Simulation summary

## Y2Sc2AlN5 [R3m, #160], Ba on the Y site (site 1 of 2), 1 in every 6 substituted
BLYP results
computed max. energy gap near EF: 0.685 eV
computed energy gap between occupied and unoccupied states: 0.000 eV

## sphalerite-type CdTe
DFT-LDA results
computed max. energy gap near EF: 0.633 eV
computed energy gap between occupied and unoccupied states: 0.633 eV
measured: band gap = 1.51 eV (single crystal, 300 K, optical absorption)

## Sr2CaF6 [P-3m1, #164]
DFT-LDA results
computed max. energy gap near EF: 6.864 eV
computed energy gap between occupied and unoccupied states: 6.864 eV

## ordered Ga0.6Al0.4P [Cm, #8], neutral Ga on the Al site (site 2 of 2), 30-atom simulation cell
DFT (PBE) results
computed max. energy gap near EF: 1.606 eV
computed energy gap between occupied and unoccupied states: 1.606 eV

## HfSnS4 [P-3m1, #164], Bi on the Hf site, 1 in every 4 substituted
r2SCAN meta-GGA results
computed max. energy gap near EF: 1.128 eV
computed energy gap between occupied and unoccupied states: 0.000 eV

## Sc2InN3 [P-3m1], neutral In-on-Sc antisite (site 3 of 3), 48-atom cell
r2SCAN meta-GGA results
computed max. energy gap near EF: 1.157 eV
computed energy gap between occupied and unoccupied states: 1.157 eV

## InGa4AlP6 [P3m1], neutral In-on-Ga antisite (site 2 of 4), 36-atom cell
PBE0@PBE results
computed max. energy gap near EF: 2.399 eV
computed energy gap between occupied and unoccupied states: 2.399 eV

## ordered Mg0.75Zn0.25O [Pm-3m, #221], In on the Mg site, 1 in every 12 substituted
B3LYP results
remark: doubtful: the moment doesn't fit the electron count, so bands are partly filled on this k-mesh
computed max. energy gap near EF: 3.071 eV
computed energy gap between occupied and unoccupied states: 0.000 eV
total spin moment per cell: 0.750 μB
largest on-site spin moment: 0.090 μB

## ordered Si0.5Ge2.5N4 [Pm, #6]
AM05 results
computed max. energy gap near EF: 2.504 eV
computed energy gap between occupied and unoccupied states: 2.504 eV

## Rb3TaO8 [I-42m, #121], neutral Rb vacancy (8-fold site), 24-atom simulation cell
r2SCAN meta-GGA results
computed max. energy gap near EF: 3.846 eV
computed energy gap between occupied and unoccupied states: 0.000 eV

## In2Ga2P3As [R3m, #160], neutral In on the Ga site (next to 1 As and 3 P), 32-atom simulation cell
PBE0 results
computed max. energy gap near EF: 1.733 eV
computed energy gap between occupied and unoccupied states: 1.733 eV

## pyrochlore La2Ti2O7 [Fd-3m], Ce substituting for La, 1 in 8
r²SCANh results
computed max. energy gap near EF: 2.786 eV
computed energy gap between occupied and unoccupied states: 1.219 eV
total spin moment per cell: 1 μB
largest on-site spin moment: 0.909 μB
measured: undoped La2Ti2O7 (monoclinic perovskite, P21): band gap = 3.8 eV

## ordered Si2.5Ge0.5N4 [Cc, #9]
HSE06 hybrid DFT results
computed max. energy gap near EF: 5.850 eV
computed energy gap between occupied and unoccupied states: 5.850 eV

## Ba2LaTaO6 [R-3, #148], neutral Ta self-interstitial, 30-atom simulation cell
DFT (PBE) results
computed max. energy gap near EF: 2.059 eV
computed energy gap between occupied and unoccupied states: 0.236 eV

## ordered Sn0.5Si0.5O2 [P2, #3], neutral O vacancy (site 1 of 6), 36-atom simulation cell
r2SCAN meta-GGA results
computed max. energy gap near EF: 2.805 eV
computed energy gap between occupied and unoccupied states: 2.805 eV

## TlInTe5 [I-4, #82], neutral H in an interstitial position, 28-atom simulation cell
PBE+D3 results
computed max. energy gap near EF: 0.204 eV
computed energy gap between occupied and unoccupied states: 0.000 eV

## CdHgZn2Te4 [I-4, #82], Ga on the Hg site, 1 in every 4 substituted
DFT (PBEsol) results
computed max. energy gap near EF: 0.362 eV
computed energy gap between occupied and unoccupied states: 0.000 eV

## In3Al3As5Sb [Cm, #8], Zn on the Al site (site 3 of 3), x_Zn = 16.7%
DFT (PBE) results
computed max. energy gap near EF: 0.200 eV
computed energy gap between occupied and unoccupied states: 0.000 eV

## Ga4TeSe2S [P3m1, #156], neutral Se on the S site, 32-atom simulation cell
PBE+D3(BJ) results
computed max. energy gap near EF: 0.575 eV
computed energy gap between occupied and unoccupied states: 0.575 eV

## fluorite-type SrCl2 [Fm-3m, #225], Na on the Sr site, 1 in every 16 substituted
r2SCAN meta-GGA results
computed max. energy gap near EF: 5.874 eV
computed energy gap between occupied and unoccupied states: 0.000 eV
measured: undoped SrCl2 (Fm-3m): band gap = 7.5 eV

## MgZn3S3Te [P3m1, #156], neutral Mg vacancy, 32-atom simulation cell
r2SCAN meta-GGA results
remark: doubtful
computed max. energy gap near EF: 1.618 eV

## ordered GaAs0.8Sb0.2 [Cm, #8], neutral As on the Ga site (site 5 of 5), 30-atom simulation cell
r2SCAN meta-GGA results
computed max. energy gap near EF: 0.574 eV
computed energy gap between occupied and unoccupied states: 0.574 eV

## ordered Ge1.5Si1.5N4 [P-6, #174], neutral Si on the Ge site, 28-atom simulation cell
HSE06@PBE results
computed max. energy gap near EF: 4.438 eV
computed energy gap between occupied and unoccupied states: 4.438 eV

## ordered Sn0.5Si0.5C [P3m1, #156]
RPBE results
computed max. energy gap near EF: 1.195 eV
computed energy gap between occupied and unoccupied states: 1.195 eV

## Ba2ZrSnO6 [P4/mmm, #123], neutral Zr self-interstitial, 30-atom simulation cell
DFT (PBE) results
computed max. energy gap near EF: 2.238 eV
computed energy gap between occupied and unoccupied states: 0.734 eV
measured: undoped BaZr0.5Sn0.5O3 (alloy, Pm-3m): band gap = 4.2 eV (UV-vis diffuse reflectance at room temperature)

## Sb2SeTe2 [P1], neutral Te vacancy (site 1 of 4), 30-atom cell
DFT (PBE) results
computed max. energy gap near EF: 0.280 eV
computed energy gap between occupied and unoccupied states: 0.280 eV
measured: undoped Sb2SeTe2 (alloy, R-3m): band gap = 0.42 eV (98 K, FTIR)

## ordered Sc0.5In0.5N [R-3m, #166]
PBE0 results
computed max. energy gap near EF: 2.858 eV
computed energy gap between occupied and unoccupied states: 2.858 eV

## ZnAl2O4 spinel [Fd-3m, #227], neutral Al on the Zn site, 28-atom simulation cell
DFT (PBE) results
computed max. energy gap near EF: 3.787 eV
computed energy gap between occupied and unoccupied states: 0.000 eV

## Cd4Se3Te [P3m1]
r2SCAN meta-GGA results
computed max. energy gap near EF: 0.551 eV
computed energy gap between occupied and unoccupied states: 0.551 eV

## LuTaO4 [P2/c]
r2SCAN meta-GGA results
computed max. energy gap near EF: 4.820 eV
computed energy gap between occupied and unoccupied states: 4.820 eV

## wurtzite GaP [P63mc]
PBE+D3(BJ) results
computed max. energy gap near EF: 1.317 eV
computed energy gap between occupied and unoccupied states: 1.317 eV
measured: GaP (P63mc): band gap = 2.19 eV (nanostructure, film, 10 K, photoluminescence excitation)

## MoSeTe [P63mc, #186]
HSE06@PBE results
computed max. energy gap near EF: 1.079 eV
computed energy gap between occupied and unoccupied states: 1.079 eV